Simulation summary

ilmenite-type magnesium metagermanate (R-3, No. 148) was studied in rigid-ion Morse (force field), where its volume equals 10 A^3/atom. In the lab, it shows a volume of 9.67 Å³/atom (diffraction).
NbHfPb<sub>2</sub>O<sub>6</sub> (P4/mmm, No. 123) was studied in MACE-MPA-0 (machine-learned potential), where its volume equals 14 A^3/atom.